crystal, symmetry, functional, energy of formation [eV/atom], lab value
orthorhombic Pb₃PdNi, No. 62, DFT-PBEsol, -0.04, -
hexagonal SnBaO₃, No. 194, DFT-r2SCAN, -2.39, -
orthorhombic WTiO₅, No. 62, r²SCANh, -2.69, -
Cu3O4, P-1, r²SCAN+U+rVV10, -0.57, -
tetragonal ScMn₃N₄, No. 139, DFT-r2SCAN, -0.95, -
triclinic Na₂IrO₆H₆, No. 2, r²SCAN+rVV10, -1.23, -
tetragonal Au₁₁AgCu₁₀Pd₂, No. 99, DFT-r2SCAN, -0.06, -
ATO-type AlPO₄, -, DFT-r2SCAN, -2.84, "AlPO4 (P3221): formation enthalpy -1734 kJ/mol (298.15 K, HF solution calorimetry of Juza et al.)"
monoclinic ordered CuGaTe₀.₀₆₂₅SeS₀.₉₃₇₅, No. 3, r²SCANh, -0.68, -
cubic Ti₂CN, No. 227, DFT-r2SCAN, -1.50, -
Mg4SnTaN6, C2, DFT-r2SCAN, -0.82, -
orthorhombic Co₂TeO₃F₂, No. 62, r²SCAN+U, -1.69, -
Cs2HfO3, Cmcm, r²SCAN+rVV10, -2.65, -
Li2Ba4Si4O12Te, I-42m, DFT-r2SCAN, -2.98, -
orthorhombic Mg₂ScO₅B, No. 55, DFT-r2SCAN, -3.14, -
NiHfO4, P2/c, DFT-r2SCAN, -2.20, -
cubic GaAuMg, No. 216, DFT-r2SCAN, -0.43, -
tetragonal Be₃Ni₉Si₄, No. 123, DFT-r2SCAN, -0.49, -
KCu4As2, R-3m, DFT-r2SCAN, -0.23, -
delafossite CuSmO₂, -, DFT-r2SCAN, -2.50, -
monoclinic GaIn₆GdSe₂₀, No. 4, r²SCAN+rVV10, -0.55, -
CaZn2As2, P-3m1, r²SCAN+rVV10, -0.80, -
cubic ordered Hg₀.₂₅Cd₀.₇₅Te, No. 215, r²SCAN+rVV10, -0.42, -
rock-salt MgS, No. 225, HSEsol, -1.63, "formation enthalpy -348 kJ/mol (niningerite, 298.15 K)"
Pt8Ge, I4/mmm, DFT-r2SCAN, -0.09, -
monoclinic Ta₁₂Au₉PdN₁₀, No. 6, DFT-r2SCAN, -0.84, -
orthorhombic GaMg₂PN₄, No. 31, DFT-r2SCAN, -0.97, -
alpha-GaO₂H, No. 62, DFT-r2SCAN, -1.72, "formation enthalpy -705.1 kJ/mol (powder, from solubility measurements and heat-capacity entropy)"
YMnFeSi2, I-4m2, DFT-r2SCAN, -0.61, -
Mg3Rh3Bi, R-3m, DFT-r2SCAN, -0.43, -
orthorhombic SnZnGeO₅, No. 58, DFT-r2SCAN, -1.71, -
orthorhombic ordered BeSn₀.₅Si₀.₅As₂, No. 17, r²SCAN+rVV10, -0.25, -